Calculated properties

formula	symmetry	case	theory	remark	result	expt.
Ba2TiPbO6	#99	-	MACE-MPA-0 (machine-learned potential)	-	B0 107 GPa	-
AgSbO2	#99	-	PBE+D3(BJ)	-	average electron effective mass 0.63 mₑ	-
HfCrN2	#123	-	DFT (PBE)	doubtful: it includes the strain energy of another functional's geometry	E_form -1.08 eV per atom	-
HfSiO4 (hafnium silicate)	#216	+1% (111) biaxial strain	HSE06@PBE	-	computed minimum direct band gap 6.343 eV	-
NiBF5	#85	-	PBE+U	-	average volume per atom 11.5 Å³ per atom	-
ReMnPt4Ga2	#166	-	PET-OMat-S (machine-learned potential)	-	average volume per atom 15.4 Å³ per atom	-
Cu3V2FeO6	#12	-	r2SCAN meta-GGA	-	maximum site-projected spin moment 4.070 Bohr magnetons	-
HfZn2	#227	fixed HfCo2 cell	PET-OMat-S (machine-learned potential)	-	B0 261 GPa	-
cubic zinc sulfide	-	-	Stillinger-Weber (force field)	-	B0 79 GPa	bulk modulus 77.6 GPa (zincblende)
Cd3AlGaSnO8	#8	-1% (010) biaxial strain	PET-OMAD-S+D3(BJ) (machine-learned potential)	-	average volume per atom 12.2 Å³ per atom	-
Bi8Se3S	#156	-	MS2	doubtful: it includes the strain energy of another functional's geometry	E_form -0.13 eV per atom	-
TiSiC2	#156	P3m1 ordered phase, 38% dissimilar pairs	DFT (PBEsol)	-	E_form -0.09 eV per atom	-
SrIBr (strontium bromide iodide)	#129	at 1.5 gigapascals	PBE+D3	-	computed minimum direct band gap 3.487 eV	SrIBr (Pnma) at ambient pressure: optical gap 5.7 eV (78 K)
PrFe3Ni	#62	-	DFT (PBE)	-	average volume per atom 16.2 Å³ per atom	-
GeSi2O6	#5	+1.6% (100) biaxial strain	DFT (PBEsol)	-	average electron effective mass 0.52 mₑ	-
TlMnVF7	#63	-	PBE+U	-	magnetic moment 0.60 μB per atom	-
PbSrHf2O6	#123	-	DFT (PBEsol)	-	E_form -3.05 eV per atom	-
Ce3SnO8	C2/m	-	DFT (PBEsol)	-	B0 189 GPa	-
MnCo	R-3m	+2% uniaxial strain along [11-20]	MACE-MPA-0 (machine-learned potential)	-	average volume per atom 10.9 Å³ per atom	-
Hg4Zn4S3Te5	P3m1	+2.4% uniaxial strain along [1-100]	Stillinger-Weber (force field)	-	strain energy 2.355 meV/atom; uniaxial normal stress (compression negative) 1.147 GPa	-
Zn6WTeN8	#6	-	DFT (PBEsol)	-	length of lattice vector a 5.341 Å; length of lattice vector b 6.527 Å; cell parameter along the c axis 5.649 Å; D_calc 6.878 g cm⁻³; mean nearest-neighbour (NN) spacing 1.956 Å; angle β between the conventional lattice vectors a and c 90.06 °	-
WRuIr2O8	#47	-1.5% (001) biaxial strain	SevenNet-l3i5 (machine-learned potential)	-	strain energy 8.654 meV/atom; ⟨σ∥⟩ (tension positive) -8.147 GPa	-
BaPbTi2O6	#25	-3% (001) biaxial strain	DFT (PBEsol)	-	strain energy 13.37 meV/atom; ⟨σ∥⟩ (tension positive) -4.578 GPa	-
InGaSe2	-	2D sheet	DFT-LDA	-	valence band maximum below the vacuum level 6.13 eV	-